Computed values

| compound | space group | system | theory | calculated band gap [eV] | observed |
|---|---|---|---|---|---|
| HfSiO4 | Cmmm, orthorhombic | - | HSE06@PBE | 3.70 | HfSiO4 (amorphous): band gap 6.0 eV |
| ordered W0.5Mo0.5O3 | Pm, monoclinic | two-dimensional (2D) nanosheet, 2-layer-thick film | HSE06@PBE | 2.32 | - |
| BeCl2 | P-3m1, trigonal | two-dimensional (2D) nanosheet, 2-layer-thick film | HSE06@PBE | 7.25 | - |
| ordered Sn0.5Ge0.5S0.5Te0.5 (0 1 0) | Cm, monoclinic | 4.2 Å thick film | GGA-PBE | 1.07 | - |
| zinc-blende ZnS | F-43m | - | HSE06@PBE | 3.15 | band gap 3.6 eV (sphalerite, at Γ) |
| In3P2Sb (1 0 0) | Imm2, orthorhombic | 8.7 Å thick film | HSE | 1.71 | - |
| ordered GaP0.5As0.5 (11-20) | P3m1, trigonal | 7.8 Å thick film | GGA-PBEsol | 1.49 | bulk GaP0.5As0.5 (alloy, F-43m): band gap 2.0 eV (300 K) |
| Sn3GeSi2 | Imm2 | (010) surface, 8.6 Å film, hydrogen-capped | PBE+D3(BJ) | 0.18 | - |
| SnVS4 | - | two-dimensional (2D) nanosheet | HSEsol | 0.00 | - |
| RuFe | Pm-3m | (110) surface, 6.3 Å film | GGA-PBE | 0.00 | - |
| AgBP2S6 | C2, monoclinic | two-dimensional (2D) nanosheet, 2-layer-thick film | PW91 | 1.14 | - |
| ferroelectric NbLiO3 | R3c, rhombohedral | - | HSE06@PBE | 5.46 | band gap 4.0 eV (approximate value) |